First-principles data

DFT (PBEsol) run on Mg3ZnO4 (space group Pm-3m), at 10 GPa finished: lowest optical-branch frequency at the BZ center (negative for an imaginary mode) = 190.9 cm^-1, ⟨ε∞⟩ = 3.613
MACE-MPA-0 (machine-learned potential) run on tetragonal LaGe₂TaO₈ (space group I4̄m2, No. 119) finished: lowest optical-branch frequency at the BZ center (negative for an imaginary mode) = 83.62 cm^-1
DFT (PBE) run on α-alumina finished: lowest optical-branch frequency at the BZ center (negative for an imaginary mode) = 283.5 cm^-1, ⟨ε∞⟩ = 3.286; vs lab value: electronic permittivity = 3.1 (single crystal, 300 K)
PBE+D3(BJ) run on rock-salt indium monotelluride, -3% [001] uniaxial strain, lateral dimensions fixed finished: lowest optical-branch frequency at the BZ center (negative for an imaginary mode) = 83.39 cm^-1
GFN1-xTB (tight binding) run on rock-salt indium nitride (space group Fm3̄m, No. 225), uniaxial strain ε = +1.6% along [001] finished: lowest optical-branch frequency at the BZ center (negative for an imaginary mode) = 217.3 cm^-1
DFT (PBEsol) run on tetragonal GeSi₃ (space group P4̄m2, No. 115) finished: lowest optical-branch frequency at the BZ center (negative for an imaginary mode) = 115.5 cm^-1
DFT (PBE) run on trigonal Sc₂AlN₃ (space group P3̄m1, No. 164), at a pressure of 3 GPa finished: lowest optical-branch frequency at the BZ center (negative for an imaginary mode) = 182.3 cm^-1
DFT (LDA) run on h-boron nitride (space group P6₃/mmc, No. 194) finished: lowest optical-branch frequency at the BZ center (negative for an imaginary mode) = 35.41 cm^-1
SevenNet-0+D3(BJ) (machine-learned potential) run on orthorhombic In₅AsSb₄ (space group Imm2, No. 44) finished: lowest optical-branch frequency at the BZ center (negative for an imaginary mode) = 32.02 cm^-1
PET-OMat-S (machine-learned potential) run on MgH2O2, sheet finished: lowest optical-branch frequency at the BZ center (negative for an imaginary mode) = 262.6 cm^-1
MACE-MPA-0 (machine-learned potential) run on trigonal Pt₂Al₃ (space group P3̄m1, No. 164), -0.8% isotropic strain within the (0001) plane finished: lowest optical-branch frequency at the BZ center (negative for an imaginary mode) = 101.0 cm^-1
DFT (PBEsol) run on orthorhombic Na₂NiO₂ (space group Immm, No. 71) finished: lowest optical-branch frequency at the BZ center (negative for an imaginary mode) = 139.2 cm^-1
DFT (PBEsol) run on anatase-type tin dioxide (space group I4₁/amd, No. 141) finished: lowest optical-branch frequency at the BZ center (negative for an imaginary mode) = 145.9 cm^-1, ⟨ε∞⟩ = 4.189; vs lab value: SnO2 (P42/mnm): electronic permittivity = 4.05 (average over crystal directions)
PBE+D3 run on SnGe9 (space group Imm2) finished: lowest optical-branch frequency at the BZ center (negative for an imaginary mode) = 53.12 cm^-1
DFT (PBEsol) run on trigonal SnSi₃C₂Ge₂ (space group P3m1, No. 156) finished: lowest optical-branch frequency at the BZ center (negative for an imaginary mode) = 56.30 cm^-1
SevenNet-l3i5 (machine-learned potential) run on Cu3Au-type Nb₃Si finished: lowest optical-branch frequency at the BZ center (negative for an imaginary mode) = 128.0 cm^-1
DFT (PBEsol) run on tetragonal CsGeFI₂ (space group P4/mmm, No. 123) finished: lowest optical-branch frequency at the BZ center (negative for an imaginary mode) = -296.0 cm^-1
DFT (PBE) run on niobium diselenide, two-dimensional (2D) nanosheet, same cell size and shape as MoSe₂ finished: lowest optical-branch frequency at the BZ center (negative for an imaginary mode) = 127.2 cm^-1
DFT (PBEsol) run on trigonal Zn₂SSe (space group P3m1, No. 156), +3% isotropic strain within the (0001) plane finished: lowest optical-branch frequency at the BZ center (negative for an imaginary mode) = 63.07 cm^-1, ⟨ε∞⟩ = 6.678
Stillinger-Weber (force field) run on WMoS₄, two-dimensional (2D) nanosheet, isotropic in-plane strain of +1% finished: lowest optical-branch frequency at the BZ center (negative for an imaginary mode) = 140.8 cm^-1
DFT (PBE) run on TaCrC2 (space group P4/mmm) finished: lowest optical-branch frequency at the BZ center (negative for an imaginary mode) = 164.4 cm^-1
PET-OMAD-S (machine-learned potential) run on CuPt-ordered Ga₂PAs (space group R3m, No. 160) finished: lowest optical-branch frequency at the BZ center (negative for an imaginary mode) = 64.86 cm^-1
PET-OMat-S (machine-learned potential) run on orthorhombic BaFe₂Te₃ (space group Cmcm, No. 63) finished: lowest optical-branch frequency at the BZ center (negative for an imaginary mode) = 22.40 cm^-1
MACE-MPA-0+D3(BJ) (machine-learned potential) run on trigonal Cd₂AsBr (space group P3m1, No. 156), +1% isotropic strain within the (0001) plane finished: lowest optical-branch frequency at the BZ center (negative for an imaginary mode) = 26.98 cm^-1
DFT (r2SCAN) run on bismuth sulfide, two-dimensional (2D) nanosheet, isotropic in-plane strain of -1% finished: lowest optical-branch frequency at the BZ center (negative for an imaginary mode) = 31.25 cm^-1
DFT (LDA) run on tetragonal tungsten disilicide (space group I4/mmm, No. 139), uniaxial strain ε = -3.6% along [001] finished: lowest optical-branch frequency at the BZ center (negative for an imaginary mode) = 264.4 cm^-1
PET-OMAD-S (machine-learned potential) run on SnSb₂Te₄, two-dimensional (2D) nanosheet, isotropic in-plane strain of -1.2% finished: lowest optical-branch frequency at the BZ center (negative for an imaginary mode) = 30.42 cm^-1
PET-OMat-S (machine-learned potential) run on tetragonal Na₃BiO₄ (space group I4̄2m, No. 121) finished: lowest optical-branch frequency at the BZ center (negative for an imaginary mode) = 135.3 cm^-1
SevenNet-l3i5 (machine-learned potential) run on orthorhombic Al₃GaSb₂As₂ (space group Pmm2, No. 25) finished: lowest optical-branch frequency at the BZ center (negative for an imaginary mode) = 53.79 cm^-1
DFT (r2SCAN) run on A15 trivanadium silicide (space group Pm3̄n, No. 223) finished: lowest optical-branch frequency at the BZ center (negative for an imaginary mode) = 75.71 cm^-1
PET-OMat-S (machine-learned potential) run on orthorhombic Hg₅SeTe₄ (space group Imm2, No. 44) finished: lowest optical-branch frequency at the BZ center (negative for an imaginary mode) = 19.43 cm^-1
SevenNet-0 (machine-learned potential) run on orthorhombic SnSi₅Ge₆ (space group Pmm2, No. 25) finished: lowest optical-branch frequency at the BZ center (negative for an imaginary mode) = 52.39 cm^-1